Simulation summary

We ran r²SCAN on orthorhombic Ce4NiPbSb3 in No. 71 and found that its net magnetic moment μ is 0.06 μB per atom. We ran DFT-LDA on orthorhombic Sc2ZrFe in No. 63 and found that its volume per atom is 18.6 A^3/atom. We ran GGA-PBE on monoclinic RbAgHfTe3 in No. 11 and found that its density is 6.21 g/cc, its energy above the lowest-energy combination of other phases is -34 meV per atom and its atomisation energy per atom is 3.60 eV per atom. When orthorhombic ZrWSi in No. 62 is calculated with GGA-PBE, the density is 9.88 g/cc, the energy above the lowest-energy combination of other phases is -21 meV per atom, the atomisation energy per atom is 7.04 eV per atom and the N(E_F) is 0.41 per eV per atom. When orthorhombic BAsO4 (boron arsenate) in No. 20 is calculated with r²SCAN, the volume per atom is 11.1 A^3/atom. Measurements on BAsO4 (P3121) find a volume of 10.25 Å³/atom (diffraction). We ran GGA-PBE on Ti5Nb4Ga in P4/mmm and found that its calculated E_g is 0.00 eV. When tetragonal Ba2FeCrO8 in No. 82 is calculated with r2SCAN+U, the density is 4.54 g/cc and the energy above the lowest-energy combination of other phases is 96 meV per atom. When rhombohedral La4Ti3O12 in No. 148 is calculated with GGA-PBE, the modulus of rigidity (G) is 67 GPa and the Young's modulus (Y) is 175 GPa. When trigonal Ba3Bi2TeO9 in No. 164 is calculated with HSE, the calculated minimum vertical gap between the valence and conduction bands is 3.33 eV, the density is 7.35 g/cc and the energy above the lowest-energy combination of other phases is 31 meV per atom. When trigonal Rb2LiAlH6 in No. 164 is calculated with r²SCAN, the net magnetic moment μ is 0.00 μB per atom. When monoclinic CsLaHf2S6 in No. 12 is calculated with HSE, the calculated E_g is 2.96 eV. When trigonal MnCr2SbTe2 in No. 164 is calculated with r²SCAN, the density is 6.37 g/cc, the energy above the lowest-energy combination of other phases is 111 meV per atom, the atomisation energy per atom is 3.15 eV per atom and the N(E_F) is 0.44 per eV per atom. When Fe3Cr2O6 in P-1 is calculated with r2SCAN+U, the maximum on-site magnetic moment is 3.39 Bohr magnetons, the magnetization is 0.00 T and the magnetic energy difference ΔE = E_other − E_FM (lowest-energy other order) is -16 meV per magnetic atom. We ran r²SCAN on orthorhombic MgFe2As in No. 63 (remark: the magnetic order is undecided) and found that its maximum on-site magnetic moment is 2.75 Bohr magnetons, its magnetization is 0.97 T, its magnitude of the spin polarization at the Fermi level is 9 % and its magnetic energy difference ΔE = E_other − E_FM (lowest-energy other order) is 0.7 meV per magnetic atom. We ran r²SCAN on LaB2N3 in P6/mmm and found that its E_f is -1.14 eV per atom. We ran GGA-PBE on monoclinic Ba2Ca3Y4O11 in No. 12 and found that its volume per atom is 15.6 A^3/atom. When Li2Mo3Se4 in R-3 is calculated with HSE, the calculated E_g is 2.04 eV. When monoclinic RbKPb2S3 in No. 9 is calculated with r2SCAN+rVV10, the K_0 is 20 GPa. We ran a learned potential, quasi-harmonic to first order, on a structure that the potential relaxed and DFT didn't on rhombohedral ordered MgSe0.5S0.5 in No. 166 and found that its direction-averaged linear CTE at 300 K (MLIP) is 16.1 10⁻⁶/K, its mean linear thermal expansion coefficient from 300 to 1000 K predicted by a machine-learning potential is 17.1 10⁻⁶/K, its Grüneisen γ (300 K, ML potential) is 1.81, its thermal pressure coefficient at 300 K from a machine-learning potential is 3.67 MPa/K, its a-axis CTE at 300 K (MLIP) is 16.1 10⁻⁶/K and its b-axis CTE at 300 K (ML potential) is 16.1 10⁻⁶/K. We ran r²SCAN on orthorhombic GdAsS in No. 62 and found that its net magnetic moment μ is 0.00 μB per atom. We ran r2SCAN+U+rVV10 on LiMnTiI6 in P312 and found that its volume per atom is 33.5 A^3/atom. We ran r2SCAN+U, with Eu²⁺ and U = 5 eV on monoclinic EuZr(BO3)2 in No. 11 and found that its energy position of the first unoccupied 4f state from r²SCAN+U is 12.6 eV and its energy position of the topmost occupied 4f state from r²SCAN+U is 1.8 eV. We ran r2SCAN+rVV10 on SrHgTe2 in R3m and found that its E_f is -0.94 eV per atom. When tetragonal KMnHCl2 in No. 123 is calculated with r2SCAN+rVV10, the E_f is -1.39 eV per atom.